Simulation summary

| Compound | Space group | System | Method | Remark | Electron affinity [eV] | experimental value |
|---|---|---|---|---|---|---|
| Zn2Li2PAs (11-20) surface | R3m, rhombohedral | 4.1 Å film | LDA | - | 2.63 | - |
| Ga3Se2S | Cm, monoclinic | freestanding sheet, 1 layer | vdW-DF-C09 | doubtful | 3.75 | - |
| zinc chloride (ZnCl2) | I-42d, tetragonal | (110)-oriented surface, 7.8 Å film | PBEsol | - | 3.83 | - |
| In2SeS | C2/m | sheet, 2 layers | LAK | - | 3.65 | - |
| 2H-molybdenum ditelluride | - | freestanding sheet, 2 layers | rSCAN | - | 3.96 | MoTe2 (P63/mmc): electron affinity 4.14 eV (film, 5.6 nm, UPS valence edge combined with the Tauc gap) |
| Zn4MgTe5 (11-20) surface | R3m, rhombohedral | 6.6 Å film | RPBE | - | 3.24 | - |
| boron nitride (BN) | P-6m2, hexagonal | freestanding sheet, 1 layer | LDA | - | 1.45 | BN (cubic, F-43m): electron affinity -0.3 eV |
| anatase TiO2 | I41/amd | (100) surface, 3.8 Å film | PBE | - | 4.76 | TiO2 (anatase, I41/amd): electron affinity 3.9 eV |
| Pb2SSe (11-20) surface | R-3m, rhombohedral | 8.6 Å film | PBEsol | - | 3.55 | - |
| monoclinic AlGaO3 (001) surface | - | 11.0 Å film | SCAN | - | 5.01 | - |
| Al3Ga2InTe6 | - | freestanding sheet | r2SCAN | doubtful | 3.23 | - |
| tantalum pentoxide (Ta2O5) | Cmmm, orthorhombic | (010)-oriented surface, 19.5 Å film | vdW-DF | - | 4.61 | Ta2O5 (phase not stated): electron affinity 3.3 eV |
| chromium sulfide bromide (CrSBr) | Pmmn, orthorhombic | freestanding sheet, 1 layer | LDA | - | 5.49 | - |
| Sc2SeTe2 | R3m | sheet, 2 layers | LDA | doubtful | 4.98 | - |
| MoSSe | P-3m1, trigonal | freestanding sheet, 3 layers | SCAN | doubtful | 3.93 | - |
| Ge5C | I-4m2 | (100) surface, 5.6 Å film, hydrogen-capped | PBEsol | - | 3.78 | - |
| ZnMgO2 (11-20) surface | P3m1, trigonal | 4.9 Å film | PBE | - | 3.41 | - |
| 2H-NbLiS2 (11-20) surface | - | 6.7 Å film | LDA | - | 4.09 | - |
| BiSb | R3m | (11-20) surface, 11.1 Å film | HSEsol | doubtful: the step to a band edge, which was taken from another method's bands, may not hold here | 4.29 | - |
| SrBaO2 (11-20) surface | R-3m, rhombohedral | 9.6 Å film | r2SCAN | - | 0.96 | - |
| GeSiO4 (100) surface | Cmmm, orthorhombic | 6.1 Å film | PBEsol | - | 5.01 | - |
| tetradymite-type Sb2SeTe2 | - | freestanding sheet, 1 layer | PBE+D3(BJ) | - | 4.19 | - |
| alpha-quartz silica (0001) surface | - | 5.5 Å film | PBEsol | - | 4.93 | SiO2 (amorphous): electron affinity 0.9 eV (298 K) |
| SnGeO4 (010) surface | P2_1/c, monoclinic | 9.4 Å film | PBE0@PBE | - | 6.01 | - |